First-principles data

DFT (PBE) run on NTa, (10-10) slab, ~8 Å thick, outermost Ta replaced by V finished: E_vac − EF = 3.78 eV
DFT (PBEsol) run on GeSiO4 (Pmmm) finished: lattice constant a = 2.781 Å, lattice parameter b = 6.098 Å, lattice parameter c = 6.114 Å
DFT (PBEsol) run on NiFe (R-3m), (10-10) surface, 5.7 Å film finished: surface energy per unit area = 2.67 J/m2
DFT (PBEsol) run on FeSi-type RuSi (P213) finished: computed energy gap = 0.21 eV [lab value: band gap 0.26 eV (electrical transport)]
vdW-DF-cx run on tetragonal Al7Ca2Cu (P4mm, No. 99) finished: DOS near EF (about ±0.4 eV) = 0.267 states/eV per atom
DFT (PBEsol) run on AgTlSe2 (R3m), (11-20) surface, 4.3 Å film finished: conduction band minimum below the vacuum level = 4.60 eV
WC run on trigonal Pb2S3Sn (P-3m1, No. 164), Bi_Pb, substitution level 1/8 finished: computed widest band gap in the vicinity of the Fermi level = 0.226 eV, computed electronic gap between occupied and empty levels = 0.000 eV
DFT (PBEsol) run on Mo3SSe3Te2, V_Mo (q = 0) (next to 2 S, 2 Se and 2 Te) in a sheet, 27 atoms/cell (remark: doubtful: the k-points may have missed a band edge, or a crossing of bands) finished: E_vac − E_VBM = 5.01 eV
LDA (VWN)+U run on rhombohedral Cl3Cr (R-3, No. 148), 2D form, 1-layer finished: magnetic moment = 0.75 μB per atom
DFT (PBEsol) run on GeSi2N4 (P21/m), neutral Ge vacancy, 28-atom cell, from the pure elements finished: defect formation energy = 9.43 eV
non-SCC DFTB+LJ (tight binding) run on w-BN (P6_3mc, No. 186), (11-20) face, 12.7 Å thick film finished: computed energy gap = 4.28 eV [lab value: bulk BN (hexagonal, P63/mmc): band gap 6.0 eV]
SevenNet-0 (machine-learned potential) run on trigonal FeMn3Te4 (P-3m1, No. 164) finished: c44 = 24.08 GPa
optB88-vdW run on rhombohedral Hf3SSe5 (R3, No. 146), 2D form, 2 layers thick finished: energy of cleavage = 0.38 J/m2
DFT (PBE) run on orthorhombic Ag2Cd (Immm, No. 71) finished: E_f = -0.05 eV/atom
DFT (PBEsol) run on YScInN3 (P3m1), neutral Y-on-Sc antisite, 24-atom cell, from the pure elements finished: defect formation energy = 0.40 eV
DFT (PBE) run on orthorhombic Ge2NiPd (Pmn2_1, No. 31), (1 0 0) face, 5.3 Å thick film finished: surface energy per unit area = 1.10 J/m2
r2SCAN meta-GGA run on tetragonal GeNi2Pt2Si3 (P4mm, No. 99), -2% biaxial strain in the (001) plane finished: DOS near EF (about ±0.4 eV) = 0.270 states/eV per atom
HSE06 hybrid DFT run on HfTe5, S_Te (next to 2 Hf and 1 Te) in a sheet, 5% S-doped (remark: doubtful: the k-points may have missed a band edge, or a crossing of bands) finished: E_vac − E_VBM = 4.44 eV
DFT (PBEsol) run on tetragonal AlCu (P4/mmm, No. 123), (1 1 0) face, 18.0 Å thick film finished: DOS near EF (about ±0.2 eV) = 0.338 states/eV per atom
DFT (PBE) run on hexagonal HfMoN2 (P-6m2, No. 187), (11-20) face, 4.4 Å thick film (remark: doubtful: the gap is so narrow that the bands may be crossed or inverted) finished: computed energy gap = 0.11 eV
DFT (PBEsol) run on wurtzite BeO (P63mc), neutral F interstitial, 36-atom cell finished: cell spin magnetic moment = 1 μB, largest on-site spin moment = 0.440 μB
r2SCAN meta-GGA run on hexagonal B2LaRu3 (P6/mmm, No. 191) finished: DOS near EF (about ±0.4 eV) = 0.676 states/eV per atom
DFT (PBE) run on CY2 electride, (11-20) face, 7.2 Å thick film finished: DOS near EF (about ±0.2 eV) = 0.885 states/eV per atom
r2SCAN meta-GGA run on cubic LiLu2Pt (Fm-3m, No. 225), (1 1 0) face, 7.2 Å thick film finished: surface energy per unit area = 1.17 J/m2
r2SCAN meta-GGA run on wurtzite AlP, (10-10) face, 16.8 Å thick film finished: E_vac − E_VBM = 5.94 eV
WC run on CaCu5-type Cu5La (P6/mmm, No. 191), Hf_La, 25% Hf-doped finished: DOS near EF (about ±0.4 eV) = 0.602 states/eV per atom
DFT (PBE) run on W, (1 1 0) face, 9.0 Å thick film finished: E_vac − EF = 4.84 eV [lab value: work function 5.22 eV (single crystal, (110) face, field emission)]
rev-vdW-DF2 run on monoclinic Mo2S8TaW (Cm, No. 8), 2D form, 1-layer finished: DOS near EF (about ±0.2 eV) = 0.299 states/eV per atom
r2SCAN meta-GGA run on tetragonal NiO6Sr2W (I4/m, No. 87), N_O (6-fold site), 16.7% N-doped finished: lattice constant a = 5.571 Å, lattice parameter c = 7.672 Å, ⟨d⟩ from the doped site to its 2 NNs = 1.847 Å, per-atom volume change ΔV/V0 = -3.035 %
DFT (PBE) run on Hf2ZrC3 (Immm), (001) surface, 9.8 Å film finished: E_vac − EF = 3.46 eV
DFT (PBEsol) run on monoclinic GeMo2Si5V (Cm, No. 8), (0 1 0) face, 6.8 Å thick film finished: E_vac − EF = 4.26 eV
r2SCAN meta-GGA run on rhombohedral Pb4Se5Sn (R-3m, No. 166), As_Se (site 2 of 3), substitution level 1/20 (remark: doubtful: it includes the strain energy of another functional's geometry) finished: substitution energy = 1.52 eV